DFT results

Compound & Symmetry & Case & Method & Result & measured \\
\hline
orthorhombic V$_3$CN$_2$ & Immm & - & HSE12s & density of states N(E) averaged over approximately E$_F$ ± 0.2 eV 0.553 states/eV per atom & - \\
rhombohedral LaNiAl$_4$Ge$_2$ & R$\bar{3}$m & - & DFT-LDA & density of states N(E) averaged over approximately E$_F$ ± 0.2 eV 0.239 states/eV per atom & - \\
tetragonal NiPt$_5$Fe$_2$ & I4/mmm & - & DFT-LDA & density of states N(E) averaged over approximately E$_F$ ± 0.2 eV 1.218 states/eV per atom; DOS spin polarization near E$_F$ -54.53 %; largest atomic spin magnetic moment 3.032 Bohr magnetons & - \\
cubic W$_3$Ru & Pm$\bar{3}$n & on the lattice of Ta3Ru & TPSS & density of states N(E) averaged over approximately E$_F$ ± 0.2 eV 1.204 states/eV per atom & - \\
hexagonal iridium trioxide & P6$_3$22 & - & MN15-L & density of states N(E) averaged over approximately E$_F$ ± 0.2 eV 0.605 states/eV per atom & - \\
orthorhombic PtAu$_2$ & Cmcm & - & DFT-LDA & density of states N(E) averaged over approximately E$_F$ ± 0.2 eV 0.394 states/eV per atom & - \\
orthorhombic BaSrIr$_2$Ge$_6$ & Amm2 & - & optPBE-vdW & density of states N(E) averaged over approximately E$_F$ ± 0.2 eV 0.405 states/eV per atom & - \\
phi-AgIn$_2$ & - & - & PBEsol+SOC & density of states N(E) averaged over approximately E$_F$ ± 0.2 eV 0.399 states/eV per atom & - \\
hexagonal Be$_5$Hf & P6/mmm & - & GGA-PBEsol & density of states N(E) averaged over approximately E$_F$ ± 0.2 eV 0.251 states/eV per atom; isotropically averaged Drude plasma energy 3.690 eV; ab-plane unscreened plasma frequency 3.691 eV; free-carrier plasma energy in the c direction 3.688 eV; product of resistivity and electron mean free path, averaged over directions 18.21 10⁻¹⁶ Ω m²; (ρλ)_ab 17.41 10⁻¹⁶ Ω m² & - \\
KRhF6 & R-3 & - & BLYP & density of states N(E) averaged over approximately E$_F$ ± 0.2 eV 0.920 states/eV per atom; DOS spin polarization near E$_F$ -100 %; largest atomic spin magnetic moment 1.184 Bohr magnetons & - \\
orthorhombic Mo$_5$Al & Cmmm & - & rev-vdW-DF2 & density of states N(E) averaged over approximately E$_F$ ± 0.2 eV 0.966 states/eV per atom & - \\
hexagonal MoNi$_3$ & P6$_3$/mmc & - & DFT-LDA & density of states N(E) averaged over approximately E$_F$ ± 0.2 eV 1.008 states/eV per atom & - \\
cubic PdIn$_2$ & Fm$\bar{3}$m & - & LAK & density of states N(E) averaged over approximately E$_F$ ± 0.2 eV 0.391 states/eV per atom; average v$_F$ 11.63 10⁵ m/s & - \\
NbAl3 & P4/mmm & - & r2SCAN+SOC & density of states N(E) averaged over approximately E$_F$ ± 0.2 eV 0.412 states/eV per atom; average v$_F$ 6.097 10⁵ m/s & - \\
tetragonal CaNb$_2$Pt$_2$ & I4/mmm & - & GGA-PBEsol & density of states N(E) averaged over approximately E$_F$ ± 0.2 eV 1.021 states/eV per atom; G$_{VRH}$ 12.55 GPa; Young's modulus (Voigt–Reuss–Hill average) 36.47 GPa; C$_{11}$ 137.0 GPa; C$_{12}$ 108.4 GPa; C$_{13}$ 137.8 GPa & - \\
tetragonal CoNiAl$_2$ & P4/mmm & on the lattice of CoNiZn2 & OFR2 & density of states N(E) averaged over approximately E$_F$ ± 0.2 eV 0.325 states/eV per atom; average v$_F$ 6.172 10⁵ m/s; DOS spin polarization near E$_F$ 19.95 %; largest atomic spin magnetic moment 0.767 Bohr magnetons & - \\
tetragonal HfIr$_2$Si$_2$ & I4/mmm & on the lattice of HfNi2Si2 & DFT-LDA & density of states N(E) averaged over approximately E$_F$ ± 0.2 eV 0.281 states/eV per atom & - \\
trigonal Co$_3$PtNi$_2$ & P3m1 & - & HSEsol & density of states N(E) averaged over approximately E$_F$ ± 0.2 eV 0.393 states/eV per atom; DOS spin polarization near E$_F$ -40.69 %; largest atomic spin magnetic moment 2.180 Bohr magnetons & - \\
NbS & Cm & - & DFT-LDA & density of states N(E) averaged over approximately E$_F$ ± 0.2 eV 0.337 states/eV per atom; average v$_F$ 2.200 10⁵ m/s & - \\
monoclinic GeSi$_3$ & Cc & +3% uniaxial strain along [100] & GFN1-xTB (tight binding) & density of states N(E) averaged over approximately E$_F$ ± 0.2 eV 0.121 states/eV per atom; strain energy E$_s$ 5.708 meV atom⁻¹; σ$_{uniaxial}$ (tensile > 0) 2.771 GPa & - \\
Y2GeS & R-3m & - & r2SCAN meta-GGA & density of states N(E) averaged over approximately E$_F$ ± 0.2 eV 0.197 states/eV per atom; average v$_F$ 5.019 10⁵ m/s & - \\
hexagonal Hf$_3$Sn & P6$_3$/mmc & - & HSEsol & density of states N(E) averaged over approximately E$_F$ ± 0.2 eV 0.626 states/eV per atom & - \\
orthorhombic TaVNi$_6$ & Cmmm & - & HISS & density of states N(E) averaged over approximately E$_F$ ± 0.2 eV 0.295 states/eV per atom & - \\
cubic elemental silver & Fm$\bar{3}$m & +1.5% biaxial strain in the (111) plane & optB88-vdW & density of states N(E) averaged over approximately E$_F$ ± 0.2 eV 0.270 states/eV per atom; average v$_F$ 14.32 10⁵ m/s; isotropically averaged Drude plasma energy 9.086 eV; ab-plane unscreened plasma frequency 9.053 eV; free-carrier plasma energy in the c direction 9.154 eV; product of resistivity and electron mean free path, averaged over directions 8.747 10⁻¹⁶ Ω m² & unstrained Ag (Fm-3m): plasma energy 8.81 eV, plasma energy 9.01 eV, plasma energy 8.9 eV (Drude fit to optical data) \\